Formula; Space group; Case; Method; Volume [Å³ per atom]; observed
berlinite (aluminum phosphate); No. 152; -; PET-OMat-S+D3(BJ) (machine-learned potential); 12.9; volume 12.88 Å³/atom (298 K, diffraction)
OsAl2; No. 139; +0.8% biaxial strain in the (001) plane; PBEsol; 13.9; -
Sn2PbSi; No. 25; +1.5% uniaxial strain along [010]; PET-OMAD-S (machine-learned potential); 32.3; -
C54 NbSi2; Fddd; -; PBE; 14.8; NbSi2 (P6222): volume 14.60 Å³/atom (diffraction)
ordered Ge0.75Si0.25; No. 160; +1.2% biaxial strain in the (11-20) plane; Tersoff (force field); 22.3; -
LiC; Immm; -2.4% biaxial strain in the (001) plane; PBEsol; 11.0; unstrained LiC (Immm): volume 11.99 Å³/atom (diffraction)
ZrTaSi2; Pmmm; at 4 GPa; PBE; 16.5; -
BaPd2PAs; No. 99; -; PBE; 21.9; -
Ti3Nb2N5; No. 166; +0.8% biaxial strain in the (10-10) plane; PET-OMAD-S (machine-learned potential); 9.9; -
YScInN3; P3m1; -1.5% biaxial strain in the (0001) plane; PET-OMAD-S (machine-learned potential); 12.4; -
wurtzite aluminum nitride; No. 186; -; PBEsol; 10.5; volume 10.43 Å³/atom (diffraction)
GeSi2; Cm; -; PET-OMAD-S (machine-learned potential); 20.8; -
VPtNi; No. 47; -; PBEsol; 12.7; -
marshite (copper(I) iodide); -; -2.25% biaxial strain in the (111) plane; PBEsol+D3; 25.0; unstrained CuI (F-43m): volume 27.74 Å³/atom (diffraction)
γ-silicon nitride; -; -; AM05; 8.3; Si3N4 (P63/m): volume 10.39 Å³/atom (150 K, diffraction)
PdNi6Cu2Sn3; No. 164; -; PBEsol; 13.1; -
hcp nickel; -; -; PBEsol; 10.4; Ni (Fm-3m): volume 10.94 Å³/atom (293 K, diffraction)
Ni2SeO; P4/mmm; at 7.5 GPa; PBEsol; 11.6; -
CuO; F-43m; -; PET-MAD-S 1.6 (machine-learned potential); 11.2; CuO (C2/c): volume 9.85 Å³/atom (diffraction)
ordered Cd0.5Zn0.5; No. 227; -; PBE; 19.7; -
bcc gold; -; -; RPBE; 18.7; Au (Fm-3m): volume 16.88 Å³/atom (293 K, diffraction)
NbMoO5; No. 107; -; MACE-MPA-0 (machine-learned potential); 18.9; -
ordered InP0.4As0.6; No. 44; +1.5% biaxial strain in the (010) plane; GFN1-xTB (tight binding); 27.8; -
ordered NiGe0.125Si0.875; No. 6; +1.5% biaxial strain in the (100) plane; SevenNet-0 (machine-learned potential); 12.5; -